Simulation summary

In experiments on CuCl (F-43m), the electronic permittivity is 3.61 (sphalerite). According to r2SCAN with independent particles and HSE06's gap, nantokite (CuCl) (single point on the r2SCAN geometry) has an electronic permittivity of 4.02.
At the r2SCAN+D3 level, YAl2 (Fd-3m, #227) shows an elastic constant C33 of 196 GPa, an elastic constant C44 of 65.7 GPa and an elastic constant C66 of 65.7 GPa.
As measured, NaBiO3 (R-3) has a volume of 14.31 Å³/atom (diffraction). At the HSE06+D3 level, ilmenite NaBiO3 (R-3) shows a volume of 13.7 Å³ per atom.
As measured, HgCl (I4/mmm) has a = 4.478, c = 10.91 Å (calomel, 299 K, X-ray diffraction). At the PBE0 level, calomel (HgCl) shows a lattice constant a of 4.701 Å and a lattice constant c of 11.026 Å.
According to revPBE, LaIr3 (R-3m) has a volume of 19.0 Å³ per atom.
At the optB86b-vdW level, Nd3Ga3Ge2O10S3 (P-62c, #190) shows a formation energy of -2.25 eV per atom.
In the lab, BiO(IO3) (Pca21) shows a volume of 14.96 Å³/atom (296 K, diffraction). According to LAK, BiO(IO3) (Pca2_1, #29) has a volume of 15.8 Å³ per atom.
Experiment gives NbRh3 (Pm-3m) a volume of 14.43 Å³/atom (diffraction). At the rev-vdW-DF2 level, L12 NbRh3 shows a volume of 14.5 Å³ per atom.
Experimentally, LaNi5 (P6/mmm) has a = 5.014, c = 3.983 Å (CaCu5 type). According to revPBE+D3, CaCu5-type LaNi5 (P6/mmm) has a lattice constant a of 4.912 Å and a lattice constant c of 3.932 Å.
Measurements on CsYHgSe3 (Cmcm) find a = 4.223, b = 15.839, c = 10.997 Å (153 K, diffraction, on the paper's own axes). According to DFT (PBE), CsYHgSe3 (Cmcm, #63) has a lattice constant a of 4.302 Å, a lattice constant b of 16.385 Å and a lattice constant c of 11.161 Å.
When KHF2 (I4/mcm) is measured, the formation enthalpy is -927.8 kJ/mol (298.15 K, evaluated thermochemical table). At the revPBE+D3 level, α-KHF2 (I4/mcm) shows a formation energy of -2.30 eV per atom.
According to B3LYP, tetragonal Heusler Rh2FeSn has a formation energy of -0.49 eV per atom.
Experiment gives SrO (Fm-3m) a formation enthalpy of -592 kJ/mol (298 K, Kubaschewski thermochemical tables). According to vdW-DF2, rock-salt SrO (Fm-3m) has a formation energy of -3.13 eV per atom.
Experimentally, FeF2 (P42/mnm) has a bulk modulus of 100 GPa. At the MS2 level, rutile FeF2 (P4_2/mnm, #136) shows a bulk modulus of 106 GPa.
At the MACE-MPA-0 (a learned potential that was trained on PBE), at its own relaxed structure and not DFT's level, B2 LaAg shows a formation energy of -0.28 eV per atom.
At the r2SCAN meta-GGA level, CsCdInTe3 (C2/c) shows a formation energy of -0.82 eV per atom.
According to revTPSS, L21 Ni2TiGa has a magnetic moment of 0.00 μB per atom.
In the lab, TbInO3 (P63cm) shows a = 6.309, c = 12.307 Å (273 K, diffraction). At the BLYP level, TbInO3 (P63cm) shows a lattice constant a of 6.445 Å and a lattice constant c of 12.504 Å.
Experiment gives CrCl2 (Pnnm) a formation enthalpy of -94.56 kcal/mol (298 K). At the PBE+U level, CrCl2 (Pnnm, #58) shows a formation energy of -1.46 eV per atom.
In experiments on LaRh2 (Fd-3m), the volume is 18.63 Å³/atom (diffraction). According to BEEF-vdW, C15 LaRh2 (Fd-3m) has a volume of 19.4 Å³ per atom.
As measured, Mg2Si (Fm-3m) has a C44 of 46.4 GPa (sound velocities). According to SCAN, Mg2Si (Fm-3m) has an elastic constant C33 of 131 GPa, an elastic constant C44 of 51.6 GPa and an elastic constant C66 of 51.6 GPa.
At the r2SCAN+D3 level, TiCl4 (P2_1/c, #14) shows a lattice constant a of 9.630 Å, a lattice constant b of 6.447 Å, a lattice constant c of 9.649 Å and a cell angle β of 102.05 degrees.
In the lab, CdGeP2 (I-42d) shows a band gap of 1.8 eV. According to G0W0 from HSE06, CdGeP2 chalcopyrite (single point on the r2SCAN geometry) has a calculated least direct gap of 1.82 eV.
Experimentally, Ba2YInSe5 (Cmc21) has a volume of 29.37 Å³/atom (153 K, diffraction). According to r2SCAN0, Ba2YInSe5 (Cmc2_1, #36) has a volume of 30.2 Å³ per atom.
According to r2SCANh, delafossite LaCuO2 has a highest phonon at Γ with LO-TO splitting of 709 cm⁻¹.
Measurements on ErAu2 (I4/mmm) find a volume of 19.94 Å³/atom (diffraction). According to BEEF-vdW, ErAu2 (I4/mmm, #139) has a volume of 21.2 Å³ per atom.
At the DFT (PBEsol) level, vacancy-ordered double perovskite Cs2TeI6 shows a volume of 43.4 Å³ per atom.
In experiments on GaS (P63/mmc), the smallest direct gap is 2.79 eV (powder, diffuse reflectance). At the G0W0 from r2SCAN, plus r2SCAN's shift by spin-orbit coupling level, beta-GaS (P63/mmc) (on the r2SCAN+rVV10 structure) shows a calculated least direct gap of 3.13 eV.
In the lab, Mg4Ta2O9 (P-3c1) shows a highest zone-centre phonon of 823 cm⁻¹ (powder, 84 K, Raman scattering). According to DFT (PBEsol), corundum-type Mg4Ta2O9 (remark: without LO-TO splitting) has a highest zone-center phonon of 801 cm⁻¹.
Experiment gives AgIO3 (Pca21) a band gap of 3.4 eV (approximate value). At the CAM-B3LYP level, AgIO3 (Pca2_1, #29) (cell and ions relaxed in r2SCAN+rVV10) shows a calculated least direct gap of 7.03 eV.
At the mTASK level, half-Heusler TiNiSb (single point on the r2SCAN geometry) shows a calculated band gap of 0.00 eV.
Measurements on TmZn (Pm-3m) find a volume of 21.70 Å³/atom (diffraction). According to optB86b-vdW, TmZn (Pm-3m) has a volume of 21.1 Å³ per atom.